First-principles data

iron cobalt cadmium carbide Fe$_{3}$Co$_{3}$Cd$_{2}$C$_{2}$ [No. 99]
functional: PBEsol
magnetic moment: 0.53 μB/atom

sodium bromide NaBr [No. 221]
functional: PBEsol
directionally averaged hole effective mass (harmonic mean): 1.020 m0

sodium lanthanum oxide NaLaO$_{2}$ [No. 166]
functional: LDA
calculated lowest direct bandgap: 4.411 eV

ordered Ga$_{0.5}$Al$_{0.5}$Sb [No. 115]
functional: PBE
mean atomic volume: 30.1 Å³/atom

K-Ag-Bi compound K$_{2}$AgBi [No. 63], uniaxially strained by +1.5% along [100]
functional: PBEsol
calculated VBM–CBM gap: 0.66 eV

ScTaO4 [P-4m2], at 5 GPa
functional: PET-OMat-S (machine-learned potential)
mean atomic volume: 10.5 Å³/atom

β-Zn$_{2}$V$_{2}$O$_{7}$ [No. 12], +3% equibiaxial strain in (010), other strain components zero
functional: AM05+U
directionally averaged hole effective mass (harmonic mean): 1.636 m0

YTlOSe [No. 25], biaxial ε$_{∥}$ = -0.8%, (010) plane
functional: PBEsol
electron effective mass: 0.43 m0

fcc Co, ISPIN = 1
functional: LDA
mean atomic volume: 9.6 Å³/atom
experimental value: Co (Fm-3m): volume 11.17 Å³/atom (diffraction)

Th-Gd compound ThGd [No. 221]
functional: PBEsol
remark: not the ground state
magnetic moment: 3.57 μB/atom

Ga$_{6}$PAs$_{5}$ [No. 156], +2.4% equibiaxial strain in (10$\bar{1}$0), other strain components zero
functional: PBE0@PBE
calculated lowest direct bandgap: 1.504 eV

ordered Ta$_{0.125}$Nb$_{0.875}$P [No. 10]
functional: PBEsol
average P-site bond length (6 nearest neighbors): 2.521 Å

gold indium antimonide AuIn$_{8}$Sb [No. 21]
functional: r2SCAN
D$_{calc}$: 7.792 g/cm³
mean distance to the closest neighbouring atom: 2.869 Å
a: 6.761 Å
unit cell dimension b: 11.88 Å
c-axis length: 6.564 Å
average In-site bond length (6 nearest neighbors): 3.099 Å

AlB2-type TiB$_{2}$, biaxial ε$_{∥}$ = -3%, (11$\bar{2}$0) plane
functional: PBEsol
mean atomic volume: 8.0 Å³/atom
experimental value: unstrained TiB2 (P6/mmm): volume 8.59 Å³/atom (diffraction)

aluminum arsenide AlAs, biaxial ε$_{∥}$ = +1%, (001) plane
functional: CHGNet 0.3.0 (machine-learned potential)
mean atomic volume: 23.6 Å³/atom
experimental value: unstrained AlAs (F-43m): volume 22.67 Å³/atom (diffraction)

niobium molybdenum selenide NbMo$_{3}$Se$_{8}$ [No. 6]
functional: PBE+D3(BJ)
mean atomic volume: 20.0 Å³/atom

Cu3Au-type NiPt$_{3}$
functional: PBEsol
remark: without LO-TO splitting
top zone-centre optical mode: 214 cm^-1

tantalum oxide Ta$_{2}$O$_{5}$ [No. 59], biaxial ε$_{∥}$ = -1.2%, (001) plane
functional: PBEsol
a: 3.799 Å
unit cell dimension b: 12.86 Å
c-axis length: 3.895 Å
D$_{calc}$: 7.713 g/cm³
mean distance to the closest neighbouring atom: 1.894 Å
min. Ta–1NN distance: 1.858 Å
experimental value: unstrained Ta2O5 (phase not stated): density 8.2 g/cm³ (printed as specific gravity)

HfZrIn6 [I4mm]
functional: PET-OMat-S (machine-learned potential)
elastic constant C$_{44}$: 22.72 GPa

ScCrO3 [R3c], spins ferromagnetic
functional: PBE
mean atomic volume: 10.8 Å³/atom

ordered Sc$_{0.8}$In$_{0.2}$N [No. 166], biaxial ε$_{∥}$ = +1%, (0001) plane
functional: r2SCAN
directionally averaged hole effective mass (harmonic mean): 0.555 m0
ΔE vs. the undeformed cell: 2.976 meV atom⁻¹
mean in-plane normal stress in the tension-positive convention: 4.515 GPa

In$_{4}$GaAs$_{2}$Sb$_{3}$ [No. 8]
functional: PET-OMat-S+D3(BJ) (machine-learned potential)
remark: without LO-TO splitting
top zone-centre optical mode: 233 cm^-1

magnesium zinc selenide MgZn$_{2}$Se$_{3}$ [No. 156]
functional: PBEsol
lowest zone-centre optic mode frequency (negative when imaginary): 29.32 cm^-1
mean electronic dielectric constant ε$_{∞}$: 6.437
long-wavelength refractive index n$_{∞}$ averaged over polarisation directions: 2.537

BiSbSe$_{3}$, 2D sheet
functional: PBE
remark: doubtful
EA: 4.96 eV